DFT results

We ran rev-vdW-DF2 on triclinic Re2O4Cl5 [P1] and found that its volume is 21.8 Å³/atom. Experimentally, Re2O4Cl5 (P1) has a volume of 22.82 Å³/atom (diffraction).
We ran LDA on monoclinic In4As3Sb [Cm] ((001)-plane biaxial strain: +1%) and found that its theoretical band gap is 0.00 eV.
We ran PBE0@PBE on Al2PAs [R3m] (-0.5% biaxial strain in the (0001) plane) and found that its theoretical band gap is 2.65 eV.
When hexagonal Ti6BSnSi [P-6] is calculated with PET-OMat-S (machine-learned potential), the energy of formation is -0.52 eV/atom.
We ran PBEsol on InB4As5 [R3m] and found that its energy of formation is 0.09 eV/atom.
When trigonal HgTiNSb [P3m1] (at 6 GPa) is calculated with PBE, the theoretical band gap is 0.00 eV.
We ran LDA on L10 NiCu (remark: doubtful) and found that its density of states within about 0.2 eV of the Fermi level is 1.087 states/eV per atom.
When rhombohedral Ga2NP [R3m] is calculated with optB88-vdW, the volume is 16.3 Å³/atom.
We ran r²SCAN on trigonal TaMoC2 [P-3m1] and found that its volume is 11.1 Å³/atom.
We ran MACE-MPA-0 (machine-learned potential) on orthorhombic NbW3Si8 [Cmmm] (+2% axial strain in the [010] direction) and found that its volume is 13.8 Å³/atom.
We ran PET-OMAD-S (machine-learned potential) on tetragonal copper silver selenide [P4/nmm] and found that its lowest optical phonon at the zone centre (negative if imaginary) is 46.11 cm⁻¹.
When tetragonal PZT 50/50 [P4/mmm] (initial space group P4/mmm) is calculated with r²SCAN, the theoretical band gap is 2.03 eV.